InAlBi$_2$ (Pmm2, No. 25), using the InAlSb$_2$ cell parameters
functional: revTPSS
calculated band gap E$_g$: 0.00 eV

TiTaSiGe (Cm, No. 8), under +3.6% shear between [001] and [010]
functional: revPBE
D(E) averaged from about 0.2 eV below to about 0.2 eV above E$_F$: 0.498 states/eV per atom
⟨v$_F$⟩: 4.346 10⁵ m/s
strain energy per atom: 3.543 meV/atom
τ: 1.853 GPa

LaLu$_2$ScO$_6$ (P3m1, No. 156)
functional: LAK
remark: doubtful: it includes the strain energy of another functional's geometry
ΔE$_f$: -3.80 eV per atom

anatase titania, -2% axial strain in the [110] direction
functional: GFN1-xTB (tight binding)
calculated band gap E$_g$: 1.73 eV
experimental value: unstrained TiO2 (anatase, I41/amd): band gap = 3.14 eV (powder, single-beam photoacoustic spectroscopy)

RbKSn$_2$O$_3$ (R$\bar{3}$m, No. 166)
functional: GW (G0W0@PBE)
calculated band gap E$_g$: 1.63 eV

2H-copper(I) gallium oxide
functional: GGA-PBEsol
lowest q = 0 optical phonon frequency ν$_{opt}$ (minus sign if imaginary): 54.34 cm⁻¹

InAl3N4 (P3m1), at 6 GPa
functional: PBE+D4
conduction-band effective mass: 0.29 m₀

Ni$_3$Sn$_2$Sb$_2$ (Cm, No. 8)
functional: PET-OMat-S (machine-learned potential)
V/N: 18.5 Å^3/atom

TiSO$_5$ (Pnma, No. 62)
functional: GGA-PBE
remark: doubtful
conduction-band effective mass: 1.11 m₀

TaNbMoP3 (P-6)
functional: PET-OMAD-S (machine-learned potential)
ΔE$_f$: -0.96 eV per atom

rocksalt hafnium mononitride
functional: GGA-PBEsol
D(E) averaged from about 0.2 eV below to about 0.2 eV above E$_F$: 0.300 states/eV per atom
⟨v$_F$⟩: 11.00 10⁵ m/s
Voigt–Reuss–Hill shear modulus: 170.3 GPa
Hill-averaged Young's modulus: 428.2 GPa
C12: 112.1 GPa
C44: 123.2 GPa
experimental value: shear modulus = 141 GPa (isotropic average), Young's modulus = 420 GPa (ceramic, 298 K, 5% porosity), C12 = 119 GPa (295 K, neutron scattering), C44 = 150 GPa (295 K, neutron scattering)

Sc$_3$GaN$_4$ (Fmmm, No. 69)
functional: HSE
remark: doubtful: it includes the strain energy of another functional's geometry
energy relative to the Pmmm ordering: 5.236 meV/atom